tetragonal Li2CaNbF8 (I-4) was studied in r2SCAN, where its cell volume per atom equals 11.2 Å³ per atom.
orthorhombic Ta3WMn4 (Pmmm) was studied in r2SCAN, where its cell volume per atom equals 13.9 Å³ per atom.
Within r2SCAN+U, MnP3O9 (Pccn) is found to have a cell volume per atom of 12.8 Å³ per atom. Experimentally, it has a volume of 12.66 Å³/atom (diffraction).
Within r2SCAN+rVV10, FrOsCl6 (C2/c) is found to have a cell volume per atom of 28.2 Å³ per atom.
PtH2Br4 (P-1) was studied in r2SCAN+rVV10, where its cell volume per atom equals 23.2 Å³ per atom.
Within r2SCAN, tetragonal VRh3Ga2 (P4/mmm) is found to have a cell volume per atom of 13.6 Å³ per atom.
Within r2SCAN, tetragonal Ni9Al2As (P4/mmm) is found to have a cell volume per atom of 11.0 Å³ per atom.
Within r2SCAN, tetragonal Ba2Cu6As5 (I4/mmm) is found to have a cell volume per atom of 19.6 Å³ per atom.
epsilon-Yb2S3 was studied in r2SCAN, where its cell volume per atom equals 24.4 Å³ per atom. When Yb2S3 (R-3c) is measured, the volume is 23.80 Å³/atom (293 K, diffraction).
AgAu4Bi (F-43m) was studied in r2SCAN, where its cell volume per atom equals 20.2 Å³ per atom.
Ba3Cu17AgP6 (C2/m) was studied in r2SCAN, where its cell volume per atom equals 16.3 Å³ per atom.
Within r2SCAN, cubic La6Mg23As (Fm-3m) is found to have a cell volume per atom of 26.2 Å³ per atom.
orthorhombic CrIrTe (Cmcm) was studied in r2SCAN+rVV10, where its cell volume per atom equals 20.6 Å³ per atom.
Sr2Br3Cl (C2/m) was studied in r2SCAN+rVV10, where its cell volume per atom equals 33.8 Å³ per atom.
tetragonal MgMn4Sn6 (I-42m) was studied in r2SCAN, where its cell volume per atom equals 21.4 Å³ per atom.
Within r2SCAN+U+rVV10, monoclinic NaFe2Cl8 (C2/m) is found to have a cell volume per atom of 28.4 Å³ per atom.
Within r2SCAN+rVV10, orthorhombic Ba5SiSb2 (Pnma) is found to have a cell volume per atom of 40.5 Å³ per atom.
Within r2SCAN, tetragonal YZnGa5 (P4/mmm) is found to have a cell volume per atom of 18.9 Å³ per atom.
o-Fe7C3 (Pnma) was studied in r2SCAN, where its cell volume per atom equals 9.1 Å³ per atom. Experimentally, it has a volume of 9.31 Å³/atom (diffraction).
Within r2SCAN, tetragonal Sr2RhH5 (I4mm) is found to have a cell volume per atom of 13.8 Å³ per atom.
Within r2SCAN, orthorhombic La3ON2 (Immm) is found to have a cell volume per atom of 18.1 Å³ per atom.
Within r2SCAN, L21 ScCo2Ga is found to have a cell volume per atom of 13.3 Å³ per atom.
triclinic CrGa12Al6 (P-1) was studied in r2SCAN, where its cell volume per atom equals 17.9 Å³ per atom.
orthorhombic W2Co5Rh (Amm2) was studied in r2SCAN, where its cell volume per atom equals 12.0 Å³ per atom.
monoclinic La8AuGa2 (C2/m) was studied in r2SCAN, where its cell volume per atom equals 31.3 Å³ per atom.
Within r2SCAN, monoclinic Sc2CrC2 (C2/m) is found to have a cell volume per atom of 13.6 Å³ per atom.
monoclinic AgPuF5 (C2/c) was studied in r2SCAN, where its cell volume per atom equals 14.3 Å³ per atom.
La2CuSi (Amm2) was studied in r2SCAN, where its cell volume per atom equals 25.8 Å³ per atom.
Within r2SCAN+rVV10, rhombohedral Ca3PuBr8 (R-3m) is found to have a cell volume per atom of 32.8 Å³ per atom.
Within r2SCAN, Zr5Si2Sb2 (Cmce) is found to have a cell volume per atom of 20.9 Å³ per atom.
Within r2SCAN+rVV10, monoclinic C12H4F6 (C2/c) is found to have a cell volume per atom of 10.2 Å³ per atom. When C12H4F6 (C2/c) is measured, the volume is 10.71 Å³/atom (110 K, diffraction).
Within r2SCAN, monoclinic BaBi2Mo4O16 (C2/c) is found to have a cell volume per atom of 14.6 Å³ per atom.